monoclinic Cs3AgZnGaSb3 (P21/m, #11), spin-restricted
functional: HSE06+D3
volume per atom: 35.2 A^3/atom

rhombohedral NaCuS (R3m, #160), (11-23) face
functional: r2SCAN+rVV10
surface energy γ: 0.41 J/m2

C36 MgZn2 (P63/mmc, #194)
functional: r²SCAN
volume per atom: 16.0 A^3/atom

NaCl-type tin monophosphide
functional: r²SCAN
mass density: 5.81 g/cc
signed distance to the hull of all other phases (positive above): 56 meV per atom
cohesion energy: 3.32 eV per atom
DOS at EF: 0.30 per eV per atom
measured: density = 5.86 g/cm³ (NaCl type, high-pressure phase quenched to ambient, powder X-ray diffraction)

orthorhombic MoNCl (Pmmn, #59)
functional: r²SCAN
ħω_p,a: 6.30 eV
b-axis plasma energy ħω_p: 1.49 eV
Drude plasma frequency for E ∥ c: 0.10 eV

BaCaTiO4 (P21/c)
functional: r²SCAN
shear modulus G: 30 GPa
Young's modulus (Y): 78 GPa

rhombohedral LiCa2C6S2 (R3m, #160)
functional: PBEsol
heat of formation: -0.77 eV per atom

tetragonal germanium tetrafluoride (I4/mmm, #139)
functional: optB86b-vdW
volume per atom: 12.0 A^3/atom
measured: GeF4 (I-43m): volume = 16.50 Å³/atom (diffraction)

DyInI3Br (Pc)
functional: r2SCAN+rVV10
heat of formation: -1.30 eV per atom

orthorhombic Y3GeS2 (Immm, #71)
functional: r2SCAN, for the best-conducting or the mean polarisation
remark: above a zero of ε1 at 1.33 eV that is too damped to count
lowest plasmon resonance energy (max-conductivity or avg. polarization): 16.89 eV

rhombohedral Ti4SiN3 (R-3m, #166), (10-11) face
functional: r²SCAN
surface energy γ: 1.96 J/m2

Li2C2 (Immm)
functional: r2SCAN+rVV10
computed band gap: 3.71 eV